crystal & symmetry & case & method & result & experimental value \\
\hline
orthorhombic URe2 & - & +2% (001) biaxial strain & DFT-r2SCAN & lattice constant a 5.958 Å; lattice constant b 9.077 Å; lattice constant c 8.061 Å; density 18.60 g/cm³; mean distance to the nearest neighbour 2.607 Å; shortest distance from U to its first shell of neighbours 2.651 Å & URe2 (Cmcm): a = 5.6, b = 9.18, c = 8.46 Å (diffraction, on the paper's own axes) \\
Fe5BSi2 & I4/mcm, tetragonal & - & DFT-r2SCAN & lattice constant a 8.705 Å; lattice constant c 4.428 Å; density 6.853 g/cm³; mean distance to the nearest neighbour 2.233 Å & - \\
MgVI4 & P2/m & - & r2SCAN+D3(BJ) & lattice constant a 6.808 Å; lattice constant b 4.116 Å; lattice constant c 7.107 Å; density 4.860 g/cm³; mean distance to the nearest neighbour 2.864 Å; β of the conventional cell 90.01 ° & - \\
Ta5Nb2 & I4/mmm, tetragonal & -4.5% (001) biaxial strain & DFT-r2SCAN & lattice constant a 3.154 Å; lattice constant c 24.56 Å; density 14.82 g/cm³; mean distance to the nearest neighbour 2.832 Å; shortest distance from Ta to its first shell of neighbours 2.833 Å; longest distance from Ta to its first shell of neighbours 2.847 Å & - \\
Ni2Ag2Cu3Al3 & Cm, monoclinic & under an applied pressure of 9 GPa & DFT-r2SCAN & lattice constant a 12.27 Å; lattice constant b 3.827 Å; lattice constant c 5.937 Å; density 7.719 g/cm³; mean distance to the nearest neighbour 2.386 Å; shortest distance from Cu to its first shell of neighbours 2.294 Å & - \\
Sr2RuZnO6 & I4/m, tetragonal & - & DFT-r2SCAN & lattice constant a 5.521 Å; lattice constant c 8.013 Å; density 5.951 g/cm³; mean distance to the nearest neighbour 2.062 Å & - \\
strontium orthogermanate (Sr2GeO4) & P21/c, monoclinic & - & DFT-r2SCAN & lattice constant a 5.854 Å; lattice constant b 7.234 Å; lattice constant c 11.11 Å; density 4.939 g/cm³; mean distance to the nearest neighbour 1.959 Å; β of the conventional cell 116.9 ° & - \\
TiCr2S6 & C2/m & +1.5% uniaxial strain along [010] & rVV10 & lattice constant a 12.36 Å; lattice constant b 3.448 Å; lattice constant c 8.051 Å; density 3.461 g/cm³; mean distance to the nearest neighbour 2.373 Å; shortest distance from S to its first shell of neighbours 2.356 Å & - \\